Calculated properties

Ga4As3Sb (Amm2) by WC → lowest q = 0 optical phonon frequency ν_opt (minus sign if imaginary) 46.93 cm⁻¹
CdCoF4 (Cmmm), on the lattice of MgCoF4 by DFT-PBEsol → lowest q = 0 optical phonon frequency ν_opt (minus sign if imaginary) -155.5 cm⁻¹
δ′-niobium(III) nitride (#194), +2.4% uniaxial deformation along [0001], cell otherwise fixed by DFT-PBE → lowest q = 0 optical phonon frequency ν_opt (minus sign if imaginary) 160.3 cm⁻¹
trigonal titanium disulphide (#164), using the TiSe2 cell parameters by optB88-vdW → lowest q = 0 optical phonon frequency ν_opt (minus sign if imaginary) -32.32 cm⁻¹
rhombohedral hafnium zirconium niobium nitride Hf2ZrNb2N5 (#166) by MACE-MPA-0 (machine-learned potential) → lowest q = 0 optical phonon frequency ν_opt (minus sign if imaginary) 71.99 cm⁻¹
monoclinic RuPtAg2Al8 intermetallic (#5) by PET-OMat-S (machine-learned potential) → lowest q = 0 optical phonon frequency ν_opt (minus sign if imaginary) 49.47 cm⁻¹
monoclinic copper beryllium nitride CuBeN (#14) by DFT-PBEsol → lowest q = 0 optical phonon frequency ν_opt (minus sign if imaginary) 73.75 cm⁻¹
trigonal CdPbSSe (#156) by PET-MAD-S 1.6 (machine-learned potential) → lowest q = 0 optical phonon frequency ν_opt (minus sign if imaginary) 12.38 cm⁻¹
monoclinic yttrium indium aluminum oxide YInAl2O6 (#8) by MACE-MPA-0+D3(BJ) (machine-learned potential) → lowest q = 0 optical phonon frequency ν_opt (minus sign if imaginary) 64.93 cm⁻¹
SnPtS3Se (Ima2) by SevenNet-0 (machine-learned potential) → lowest q = 0 optical phonon frequency ν_opt (minus sign if imaginary) 33.57 cm⁻¹
macedonite (lead(II) titanate) by SevenNet-l3i5+D3(BJ) (machine-learned potential) → lowest q = 0 optical phonon frequency ν_opt (minus sign if imaginary) 85.83 cm⁻¹
orthorhombic Al2AsGaP2 (#44) by GFN1-xTB (tight binding) → lowest q = 0 optical phonon frequency ν_opt (minus sign if imaginary) 82.15 cm⁻¹
cubic ThSn3 intermetallic (#221), using the ThRh3 cell parameters by DFT-r2SCAN → lowest q = 0 optical phonon frequency ν_opt (minus sign if imaginary) 159.4 cm⁻¹
tetragonal ordered Zr0.5Ti0.5N (#123) by MACE-MPA-0 (machine-learned potential) → lowest q = 0 optical phonon frequency ν_opt (minus sign if imaginary) 143.7 cm⁻¹
Li4CuAsF3 (P6/mmm) by PET-MAD-S 1.6 (machine-learned potential) → lowest q = 0 optical phonon frequency ν_opt (minus sign if imaginary) 59.90 cm⁻¹
platinum ditelluride, isolated sheet, +4% in-plane biaxial strain by DFT-PBEsol → lowest q = 0 optical phonon frequency ν_opt (minus sign if imaginary) 126.0 cm⁻¹
cubic ordered Sn0.125Si0.875 (#215) by DFT-PBEsol → lowest q = 0 optical phonon frequency ν_opt (minus sign if imaginary) 89.08 cm⁻¹
phenacite-type trigermanium tetranitride by DFT-PBEsol → lowest q = 0 optical phonon frequency ν_opt (minus sign if imaginary) 105.6 cm⁻¹, average high-frequency dielectric constant 5.123, orientationally averaged refractive index in the long-wavelength limit 2.264, extraordinary minus ordinary refractive index 0.029; vs measured: Ge3N4 (Fd-3m): refractive index 2.4 (Brillouin scattering combined with laser ultrasonics)
Sn2GeSi (R3m), at 0.5 GPa by GFN1-xTB (tight binding) → lowest q = 0 optical phonon frequency ν_opt (minus sign if imaginary) 35.08 cm⁻¹
tetragonal lanthanum platinum oxide La4Pt3O10 (#139) by MACE-MPA-0 (machine-learned potential) → lowest q = 0 optical phonon frequency ν_opt (minus sign if imaginary) -209.3 cm⁻¹
2H-stannic sulfide (#164), +1% [1-100] uniaxial strain by PBE+D3(BJ) → lowest q = 0 optical phonon frequency ν_opt (minus sign if imaginary) 195.0 cm⁻¹
cubic barium zirconium oxide, initial space group: Pm-3m by DFT-r2SCAN → lowest q = 0 optical phonon frequency ν_opt (minus sign if imaginary) 104.8 cm⁻¹, average high-frequency dielectric constant 4.482, orientationally averaged refractive index in the long-wavelength limit 2.117, extraordinary minus ordinary refractive index 0.000; vs measured: electronic permittivity 4
monoclinic cadmium mercury zinc sulfide CdHg2Zn3S6 (#8) by SevenNet-l3i5+D3(BJ) (machine-learned potential) → lowest q = 0 optical phonon frequency ν_opt (minus sign if imaginary) 21.78 cm⁻¹
CoNiCu (Fmm2) by PET-OMat-S (machine-learned potential) → lowest q = 0 optical phonon frequency ν_opt (minus sign if imaginary) -109.5 cm⁻¹